Simulation summary

At the PET-OMAD-S (machine-learned potential) level, WVZr (Imma) shows an average volume per atom of 17.0 Å³/atom.
According to GGA-PBEsol, Al2CoRu (P4/mmm) (P4/mmm order with 67% unlike pairs) has an average volume per atom of 12.3 Å³/atom.
At the PW91 level, rutile stannic oxide (-1.5% biaxial strain in the (001) plane) shows an average volume per atom of 12.7 Å³/atom. Experimentally, unstrained SnO2 (P42/mnm) has a volume of 11.92 Å³/atom (diffraction).
According to GGA-PBEsol, VNb4TiN6 (Pmm2) (at 4 GPa) has an average volume per atom of 9.9 Å³/atom.
According to GGA-PBEsol, Cd5S2Se2Te (R-3m) has an average volume per atom of 22.2 Å³/atom.
At the PET-MAD-S 1.6 (machine-learned potential) level, AlIn2Sb3 (P3m1) (+1% uniaxial strain along [11-20]) shows an average volume per atom of 33.2 Å³/atom.
According to GGA-PBE, NbTaN2 (P-6) (-2.4% biaxial strain in the (0001) plane) has an average volume per atom of 11.1 Å³/atom.
According to PBE+U, La3Ga5VO14 (P321) has an average volume per atom of 13.4 Å³/atom.
At the MACE-MPA-0 (machine-learned potential) level, GaIn2P3 (Imm2) shows an average volume per atom of 24.7 Å³/atom.
According to PBE+D3(BJ), SnTa3S8 (Imm2) has an average volume per atom of 19.6 Å³/atom.
At the GGA-PBE level, Cu3AgTi4 (Amm2) (+2% biaxial strain in the (001) plane) shows an average volume per atom of 15.4 Å³/atom.
At the SevenNet-l3i5+D3(BJ) (machine-learned potential) level, Cs2CdZnO3 (Pc) shows an average volume per atom of 19.2 Å³/atom.
At the rev-vdW-DF2 level, PbZnS2 (P4mm) (at 4 GPa) shows an average volume per atom of 21.0 Å³/atom.
At the EAM (force field) level, AlCo2Mo (Fm-3m) (+3% uniaxial strain along [001]) shows an average volume per atom of 13.7 Å³/atom.
According to GGA-PBE, HfCo2Ge2 (Pbcm) has an average volume per atom of 14.1 Å³/atom.
According to GGA-PBE, zinc-blende GaP (F-43m) has an average volume per atom of 20.8 Å³/atom. When GaP (F-43m) is measured, the volume is 20.24 Å³/atom (diffraction).
At the GGA-PBEsol level, Ni6PdFe (P4/mmm) shows an average volume per atom of 11.0 Å³/atom.
At the vdW-DF-cx level, YHg (Pm-3m) (-2% biaxial strain in the (001) plane) shows an average volume per atom of 23.9 Å³/atom. As measured, unstrained YHg (Pm-3m) has a volume of 24.96 Å³/atom (diffraction).
At the MS2 level, gallium(III) arsenide shows an average volume per atom of 23.0 Å³/atom. Experimentally, it has a volume of 22.59 Å³/atom (diffraction).
At the Stillinger-Weber (force field) level, type-VIII clathrate silicon (+3.6% uniaxial strain along [001]) shows an average volume per atom of 22.8 Å³/atom. Experiment gives unstrained Si (Fd-3m) a volume of 20.02 Å³/atom (300 K, diffraction).
According to GGA-PBE, table salt has an average volume per atom of 23.3 Å³/atom. When it is measured, the volume is 22.43 Å³/atom (298 K, diffraction).
At the GGA-PBE level, Co4GeSi3 (R3) (+1% biaxial strain in the (0001) plane) shows an average volume per atom of 11.5 Å³/atom.
At the GGA-PBE level, W2CsN6 (Fd-3m) shows an average volume per atom of 17.2 Å³/atom.
According to MACE-MPA-0 (machine-learned potential), TlSbS3 (Pnma) has an average volume per atom of 25.4 Å³/atom.
At the PET-OMat-S (machine-learned potential) level, Co2Ni5 (Immm) shows an average volume per atom of 10.8 Å³/atom.
At the GGA-PBE level, beta-quartz silicon dioxide (-3% biaxial strain in the (10-10) plane) shows an average volume per atom of 13.5 Å³/atom. Experiment gives unstrained SiO2 (P6222) a volume of 13.23 Å³/atom (diffraction).
According to GFN1-xTB (tight binding), V2Ti3ZrN6 (Pmm2) has an average volume per atom of 8.7 Å³/atom.
At the GGA-PBE level, CdZnSSe (P3m1) shows an average volume per atom of 25.0 Å³/atom.
According to GGA-PBEsol, MgZnSi2O6 (R3) (+1% biaxial strain in the (10-10) plane) has an average volume per atom of 9.1 Å³/atom.
According to GGA-PBEsol, ThSi2 (I4/mmm) has an average volume per atom of 19.8 Å³/atom. Experimentally, ThSi2 (P6/mmm) has a volume of 19.35 Å³/atom (diffraction).
At the PBE+D3(BJ) level, Bi2Pb2Ba (P-3m1) shows an average volume per atom of 38.2 Å³/atom.
At the r²SCAN level, cubic perovskite barium ruthenate (at 4 GPa) (remark: doubtful) shows an average volume per atom of 12.7 Å³/atom. When BaRuO3 (R-3m) at ambient pressure is measured, the volume is 13.78 Å³/atom (diffraction).